Calculated properties

Within r2SCAN meta-GGA, BaCuLaO$_{4}$ (I4mm) ((001) plane strained biaxially by +3%) is found to have an a of 4.027 Å, a unit cell dimension c of 12.42 Å, a ρ of 6.657 g/cm³, an average nearest-neighbor distance of 2.135 Å, a minimum first-shell coordination distance d$_{min}$ of Cu of 1.941 Å and an out-of-plane strain normal to (001) of -3.224 %. HfMoTa$_{2}$ (P4/mmm) was studied in N12, where its elastic modulus C$_{13}$ equals 135.6 GPa, its elastic modulus C$_{33}$ equals 254.4 GPa, its elastic modulus C$_{44}$ equals 2.65 GPa, its Voigt-Reuss-Hill Poisson ratio ν$_{VRH}$ equals 0.439, its longitudinal acoustic velocity (polycrystalline average) equals 3.804 km s⁻¹ and its transverse acoustic velocity v$_{T}$ in polycrystalline form equals 1.253 km s⁻¹. CrVO4-type AlO$_{4}$P was studied in GW (G0W0@HSE06), where its calculated energy band gap equals 8.89 eV. In experiments on AlO4P (phase not stated), the optical gap is 8.1 eV. Within DFT-LDA, TiTaWMo (Pm) is found to have a formation energy of -0.09 eV/atom. Within DFT (PBEsol), CaO$_{6}$Sc$_{2}$Zr (R3) ([11-20]–[0001] shear strain: +1.2%) is found to have a lowest optical-branch frequency at the BZ center (negative for an imaginary mode) of 172.2 cm^-1, an orientationally averaged electronic relative permittivity ε$_{r}$,∞ of 4.558 and a n$_{avg}$ (long-wavelength limit, mean over directions) of 2.135. Within DFT-LDA, CsInI2 (C2/c) (remark: doubtful: it relaxed to a cell whose proportions differ from the given one's by over 8%) is found to have an electron band mass of 0.46 m₀. Within DFT (PBEsol), Mg$_{2}$PSb$_{3}$Si$_{2}$ (C2) is found to have a formation energy of -0.10 eV/atom. FePd5 (P-62m) was studied in EAM (force field) (remark: without LO-TO splitting), where its highest optical phonon frequency at Γ equals 216 cm^-1. Pb$_{5}$S$_{5}$Se$_{2}$Sn$_{2}$ (R3m) was studied in LC-ωPBE+SOC, where its calculated energy band gap equals 3.44 eV. PtV (Cmmm) was studied in HSE06 hybrid DFT, where its density of states N(E) averaged over approximately E$_{F}$ ± 0.2 eV equals 0.566 states/eV per atom and its average band velocity magnitude at E$_{F}$ equals 4.204 10⁵ m/s. Within PET-OMAD-S (machine-learned potential), Al$_{7}$AsInN$_{5}$P$_{2}$ (Pm) (under uniaxial strain of -2% in the [010] direction) is found to have an average volume per atom of 14.2 Å³ per atom. AgSc$_{2}$Zr$_{2}$ (I4/mmm) was studied in TM (remark: doubtful: it includes the strain energy of another functional's geometry), where its formation energy equals -0.08 eV/atom. NiS (R-3m) was studied in BEEF-vdW, where its average volume per atom equals 17.3 Å³ per atom. Experimentally, NiS (R3m) has a volume of 13.96 Å³/atom (diffraction). Within DFT (PBEsol), Ca$_{2}$CuN$_{2}$ (I4/mmm) is found to have a lowest optical-branch frequency at the BZ center (negative for an imaginary mode) of 168.5 cm^-1, a 300 K lattice-scattering resistivity in the basal plane of 24.24 μΩ·cm, a phonon resistivity ρ$_{ph}$ parallel to c at room temperature of 30.13 μΩ·cm, an electron-phonon coupling constant λ of 0.182 and a mean free path l$_{e}$ of conduction electrons at room temperature of 7.855 nm. Within DFT-LDA, CrGa2S4 (P-3m1) (+1.5% biaxial strain in the (0001) plane, other dimensions held) is found to have a density of states N(E) averaged over approximately E$_{F}$ ± 0.2 eV of 0.595 states/eV per atom, a spin polarization P close to the Fermi level of 54.46 % and a largest single-site spin moment (m$_{max}$) of 2.966 μB. NaScH4 (No. 63) was studied in DFT-LDA (remark: doubtful: it relaxed to a cell whose proportions differ from the given one's by over 8%), where its calculated energy band gap equals 0.50 eV. CInMo$_{2}$ (R3m) was studied in DFT (PBEsol), where its calculated energy band gap equals 0.00 eV. Al$_{3}$Cu$_{3}$NbTa (P4mm) (+3% (001) biaxial strain, out-of-plane dimension fixed) was studied in HSE06 hybrid DFT, where its density of states N(E) averaged over approximately E$_{F}$ ± 0.2 eV equals 0.370 states/eV per atom, its strain energy equals 25.56 meV atom⁻¹ and its mean biaxial stress (tension positive) equals 8.476 GPa. Within GFN1-xTB (tight binding), PbSe$_{2}$ (Pa-3) (+2.4% (111) biaxial strain, out-of-plane dimension fixed) is found to have a strain energy of 14.64 meV atom⁻¹ and a mean biaxial stress (tension positive) of 3.443 GPa. AlGeO$_{3}$ (P-31m) was studied in optPBE-vdW, where its elastic modulus C$_{13}$ equals 61.83 GPa, its elastic modulus C$_{33}$ equals 191.9 GPa, its elastic modulus C$_{44}$ equals 39.10 GPa, its Voigt-Reuss-Hill Poisson ratio ν$_{VRH}$ equals 0.279, its longitudinal acoustic velocity (polycrystalline average) equals 7.355 km s⁻¹ and its transverse acoustic velocity v$_{T}$ in polycrystalline form equals 4.070 km s⁻¹. AsGaIn$_{5}$P$_{5}$ (P3m1) was studied in PBEsol+D3(BJ) (remark: doubtful: the gap is so narrow that the bands may be crossed or inverted), where its calculated direct gap E$_{g}$,dir equals 0.110 eV. Within PBEsol on HSE06 bands with spin–orbit coupling, SeZn (under uniaxial strain of +4.5% in the [110] direction) is found to have an isotropic average of the electron mobility at room temperature of 701.5 cm²/(V s), an electron mobility parallel to the applied stress at room temperature of 706.7 cm²/(V s), a mean electron mobility transverse to the applied stress at room temperature of 698.9 cm²/(V s), a 300 K hole mobility μ$_{p}$, avg. over crystal directions of 88.84 cm²/(V s), a μ$_{p}$ (∥ stress, 300 K) of 55.39 cm²/(V s) and a μ$_{p}$ (⊥ stress, avg., 300 K) of 105.6 cm²/(V s). In the lab, SeZn (F-43m) shows a hole mobility of 28 cm²/(V s) (300 K, undoped). In the lab, unstrained SeZn (F-43m) shows an electron mobility of 600 cm²/(V s) (295 K). Within r2SCAN+D4, Cl$_{4}$K$_{3}$Rb (Cmmm) is found to have a lowest optical-branch frequency at the BZ center (negative for an imaginary mode) of 51.64 cm^-1, an orientationally averaged electronic relative permittivity ε$_{r}$,∞ of 2.259 and a n$_{avg}$ (long-wavelength limit, mean over directions) of 1.503. Within LDA+SOC, Te$_{4}$TiZr (P2/m) (remark: doubtful) is found to have a density of states N(E) averaged over approximately E$_{F}$ ± 0.2 eV of 0.429 states/eV per atom. Hf2Ti2N3 (Imm2) was studied in DFT (PBEsol) (remark: doubtful: the average over energy may be far from the value at the Fermi level itself, and can even change the other way), where its density of states N(E) averaged over approximately E$_{F}$ ± 0.2 eV equals 0.435 states/eV per atom. Mg$_{4}$N$_{6}$NbTa (C2) was studied in DD-r2SCANH, where its calculated energy band gap equals 2.14 eV. Ti$_{4}$W$_{5}$ (P-3m1) was studied in r2SCAN meta-GGA, where its formation energy equals 0.04 eV/atom. Within MACE-MPA-0 (machine-learned potential), GaMgSnY (Pmmm) is found to have an average volume per atom of 22.7 Å³ per atom. Within DFT (PBEsol), Au$_{2}$B (Pnnm) is found to have an average volume per atom of 15.1 Å³ per atom. HfAu2 (I4/mmm) was studied in HSE06 hybrid DFT, where its calculated energy band gap equals 0.00 eV. Within SCAN+rVV10, alpha-Bi$_{2}$O$_{3}$ (P2$_{1}$/c) (pressure: 10 GPa) is found to have a calculated direct gap E$_{g}$,dir of 2.586 eV. Experiment gives Bi2O3 (β, tetragonal, P-421c) at ambient pressure a band gap of 2.58 eV. Mg2Cd2HgSeTe4 (Cm) (-2% biaxial strain in the (010) plane) was studied in PET-MAD-S 1.6+D3(BJ) (machine-learned potential), where its strain energy equals 4.942 meV atom⁻¹ and its mean biaxial stress (tension positive) equals -1.231 GPa.